DFT results

monoclinic La$_4$TeS$_3$O$_4$ in Cm, (100) biaxial strain, ε = +1%; r2SCAN; theoretical VBM–CBM gap 1.04 eV
YCo2Si2 in I4/mmm; BLYP (remark: doubtful: it includes the strain energy of another functional's geometry); enthalpy of formation -0.65 eV/atom
tetragonal HgBr$_2$ (mercury(II) bromide) in P4$_2$/nmc; LDA; theoretical VBM–CBM gap 1.07 eV [measured: HgBr2 (Cmc21): band gap = 3.5 eV]
orthorhombic SnHfO$_4$ in Cmmm; HSE06@PBE; theoretical smallest direct gap 3.909 eV
cementite (iron carbide) in Pnma; WC (remark: doubtful: it includes the strain energy of another functional's geometry); enthalpy of formation 0.01 eV/atom [measured: formation enthalpy = 25.1 kJ/mol (298 K)]
trigonal Tl$_2$As$_2$SnS$_6$ in P-3, (0001) biaxial strain, ε = -2.4%; r2SCAN; theoretical smallest direct gap 1.638 eV [measured: unstrained Tl2As2SnS6 (P-3): band gap = 1.68 eV (powder, diffuse reflectance)]
rhombohedral SnGeSe$_2$ in R-3m, (0001) biaxial strain, ε = +1%; r2SCAN; ΔE vs. the undeformed cell 1.412 meV per atom; direction-averaged in-plane stress σ$_{ip}$ (positive for tension) 0.909 GPa
monoclinic InAl$_3$P$_2$As$_2$ in Pm, (001) biaxial strain, ε = +2.4%; HSE06; theoretical smallest direct gap 1.806 eV
cubic AuInCr$_4$S$_8$ in F-43m, ferromagnetically ordered; PBE+rVV10L; N(E) within ~0.4 eV of E$_F$ 0.094 states/eV per atom; spin polarisation near the Fermi level 31.89 %; max. atomic spin moment m$_s$ 2.919 μ_B
cubic perovskite lead metastannate; PBEsol; theoretical VBM–CBM gap 1.02 eV [measured: PbSnO3 (Fd-3m): band gap = 2.8 eV (powder, UV-vis diffuse reflectance)]
TlGaBi2 in P4/mmm, at 3 GPa; revPBE; atomic volume 29.0 A^3/atom
tetragonal Pb$_2$ZrNbO$_6$ in I4mm; PBE; mass per unit volume 8.059 g cm⁻³; average nearest-neighbour interatomic distance 2.150 Å; a-axis lattice constant 5.879 Å; lattice constant c 8.281 Å; average Nb-site bond length (5 nearest neighbors) 2.027 Å
monoclinic MnFe$_4$Pt$_5$ in P2/m; PBE (remark: not the ground state); N(E) within ~0.2 eV of E$_F$ 0.731 states/eV per atom; spin polarisation near the Fermi level -26.47 %; max. atomic spin moment m$_s$ 3.481 μ_B
trigonal BaPb$_2$S$_3$ in P-3m1; PBEsol (remark: doubtful); hole conductivity effective mass (directional harmonic mean) 0.285 m₀
trigonal AlIn$_5$N$_6$ in P31m; PBE; mass per unit volume 6.302 g cm⁻³; average nearest-neighbour interatomic distance 2.064 Å; a-axis lattice constant 6.068 Å; lattice constant c 5.662 Å; average In-site bond length (4 nearest neighbors) 2.186 Å
monoclinic InSe in C2/m, +2.25% biaxial strain in the (010) plane, other dimensions held; PBE+D3 (remark: doubtful: it relaxed to a cell whose proportions differ from the given one's by over 8%); theoretical VBM–CBM gap 1.00 eV [measured: unstrained InSe (hexagonal): band gap = 1.32 eV (30 K)]
cubic ZnFe$_2$Se$_4$ in Fd-3m, ferromagnetically ordered; PBEsol; magnetic moment per atom 0.29 Bohr magnetons per atom
rhombohedral MgAg$_4$Cd$_2$Sn in R-3m, uniaxial [0001] strain of -0.5%; MACE-MPA-0 (machine-learned potential); ΔE vs. the undeformed cell 0.102 meV per atom; uniaxial tensile stress (negative in compression) -0.332 GPa
Li6CoAs2 in P-62m; LDA; spin polarisation near the Fermi level -43.46 %; max. atomic spin moment m$_s$ 1.049 μ_B
tetragonal Ti$_3$MoRuCo in P4mm; PBE; a-axis lattice constant 3.078 Å; lattice constant c 9.227 Å; mass per unit volume 7.590 g cm⁻³; average nearest-neighbour interatomic distance 2.650 Å; minimum first-shell distance around Mo 2.682 Å; maximum distance from Mo to its first-shell neighbors 2.707 Å
monoclinic YNbO$_4$ (yttrium niobate) in P2$_1$, uniaxial [001] strain of +2.25%; PBEsol; hole conductivity effective mass (directional harmonic mean) 1.844 m₀; ΔE vs. the undeformed cell 3.205 meV per atom; uniaxial tensile stress (negative in compression) 3.946 GPa
Cu2InAlTe4 in I-4; PBE+D3; compression modulus 53 GPa
monoclinic TaNbP$_2$ in Cm; r2SCAN; atomic volume 15.8 A^3/atom
cubic RbTaF$_3$ in Pm-3m; r2SCAN (remark: doubtful: a missing or small moment may come from starting with too little spin, or none); N(E) within ~0.4 eV of E$_F$ 0.982 states/eV per atom